First-principles data

HSE06 gives LaAuSi (space group P6₃/mmc, hexagonal) a computed band-gap energy of 0.00 eV.
CAM-B3LYP predicts that Ca₃SiO (space group Imma, orthorhombic) has a computed band-gap energy of 2.90 eV. Experimentally, it has a band gap of 0.87 eV (powder, diffuse reflectance).
HSE06 predicts that Sr₂Ir₂ZnCd₃ (space group Pm, monoclinic) has a computed band-gap energy of 0.00 eV.
AM05 gives BaMgGe (space group P4/nmm, tetragonal) a computed band-gap energy of 0.00 eV.
PBEsol gives NaPS (space group P2₁/m, monoclinic) (remark: doubtful: the gap is so narrow that the bands may be crossed or inverted) a computed band-gap energy of 0.11 eV.
HLE17 gives Ga₃NPAs (space group P3m1, trigonal) a computed band-gap energy of 0.00 eV.
LDA gives InS (space group Pnnm) (-1.6% biaxial strain in the (001) plane) (remark: doubtful: the result may owe much to the strain of another method's geometry) a computed band-gap energy of 1.34 eV. In experiments on unstrained InS (orthorhombic, Pnnm), the band gap is 2.11 eV (single crystal, 10 K, optical absorption).
LDA gives Sr₂AuP (space group R-3m, rhombohedral) a computed band-gap energy of 0.33 eV.
LAK predicts that Al₃PAs₂ (space group P6₃mc, hexagonal) has a computed band-gap energy of 2.31 eV.
AM05 gives Al3GaC2O2 (space group Fmm2) (-1.6% uniaxial strain along [010]) a computed band-gap energy of 0.75 eV.
HSEsol gives MgCdSe2 (space group P-4m2) (-2.4% biaxial strain in the (001) plane) a computed band-gap energy of 2.31 eV.
DD-r2SCANH predicts that InGa₃N₄ (space group Pmm2, orthorhombic) has a computed band-gap energy of 2.39 eV. As measured, InGa3N4 (alloy, P63mc) has a band gap of 2.55 eV (film, 105 nm, 295 K, optical transmission).
SG4 predicts that Zr₄AlC₂As (space group P-6m2, hexagonal) (on the lattice of Zr4SnC2As) has a computed band-gap energy of 0.00 eV.
HISS predicts that Li₃N (space group Pm-3m, cubic) has a computed band-gap energy of 2.22 eV. In experiments on Li3N (P6/mmm), the band gap is 2.2 eV (300 K).
PBE0 gives Rb₂PdSeS (space group C2/m, monoclinic) a computed band-gap energy of 2.77 eV.
PBE0+SOC gives Zn₂TiGeO₆ (space group R3, rhombohedral) a computed band-gap energy of 5.20 eV.
HSE06 gives Zn₂SSe (space group P3m1, trigonal) a computed band-gap energy of 2.68 eV.
HSE06 predicts that AgMnO₂ (space group C2/m, monoclinic) (-2% biaxial strain in the (100) plane) (remark: not the ground state) has a computed band-gap energy of 1.99 eV. In experiments on unstrained AgMnO2 (C2/m), the band gap is 1.43 eV (powder, indirect optical transition).
vdW-DF3-opt1 predicts that HfTiGe₂O₈ (space group I-4, tetragonal) has a computed band-gap energy of 2.67 eV.
HISS predicts that greenockite (CdS) has a computed band-gap energy of 2.70 eV. In the lab, it shows a band gap of 2.42 eV (hexagonal).
HSE06 gives Mg3CdO2S2 (space group C2) (on the lattice of Mg3ZnO2S2) a computed band-gap energy of 3.17 eV.
HSE06 gives Pd2Ni2GeSi (space group P4mm) a computed band-gap energy of 0.00 eV.
revPBE0 gives YAgOSe (space group P4/nmm, tetragonal) a computed band-gap energy of 2.83 eV.
HSE06 predicts that GaN (space group Cmc2₁, orthorhombic) has a computed band-gap energy of 3.19 eV. Experimentally, GaN (hexagonal) has a band gap of 3.4 eV (298 K, direct, approximate).
HSE03 gives ScZr₃Al₂ (space group P-4m2, tetragonal) (on the lattice of ScZr3Sn2) a computed band-gap energy of 0.00 eV.
CAM-B3LYP+SOC predicts that Ag₂LuBiTe₄ (space group P2/m, monoclinic) has a computed band-gap energy of 2.09 eV.
LDA gives Na₂LiAs₉ (space group C2/m, monoclinic) a computed band-gap energy of 0.00 eV.
WC gives B20 CoSi (space group P213) (-1.5% uniaxial strain along [111]) a computed band-gap energy of 0.00 eV.
HSEsol predicts that Ce2Mn2SiGe (space group P4mm) has a computed band-gap energy of 0.00 eV.
PBEsol+SOC gives TaFeIr₂ (space group I-4m2, tetragonal) (remark: not the ground state) a computed band-gap energy of 0.00 eV.
HSE06 predicts that K₂Ag₂ThS₄ (space group C2/m, monoclinic) has a computed band-gap energy of 2.45 eV.
HSE06 gives A15 Nb₃Ge (-1.5% uniaxial strain along [001]) a computed band-gap energy of 0.00 eV. Measurements on unstrained Nb3Ge (Pm-3n) find a band gap of 0 eV (a metal, no gap).